Computed values

PET-MAD-S 1.6 (machine-learned potential) run on Li2PbWO6 (P4/m) finished: volume per atom = 12.0 A^3/atom
LAK run on 2H-Si, under biaxial strain of +1% in the (10-10) plane finished: volume per atom = 20.7 A^3/atom; vs observed: unstrained Si (Fd-3m): volume = 20.02 Å³/atom (diffraction)
MACE-MPA-0 (machine-learned potential) run on InGaNAs (P3m1) finished: volume per atom = 19.8 A^3/atom
MEAM (force field) run on MnFe5Ni6 (P4/mmm) finished: volume per atom = 11.5 A^3/atom
DFT (PBE) run on Ca2ZrPbO6 (P4/mmm) finished: volume per atom = 14.7 A^3/atom
rigid-ion Morse (force field) run on Mg2SiO4 (P-3m1), -1.5% biaxial strain in the (10-10) plane finished: volume per atom = 10.6 A^3/atom; vs observed: unstrained Mg2SiO4 (Pnma): volume = 10.36 Å³/atom (295 K, diffraction)
DFT (LDA) run on RuNiGaAl (P4mm) finished: volume per atom = 12.3 A^3/atom
rev-vdW-DF2 run on Ge3Ga2Te6 (R3m) finished: volume per atom = 27.3 A^3/atom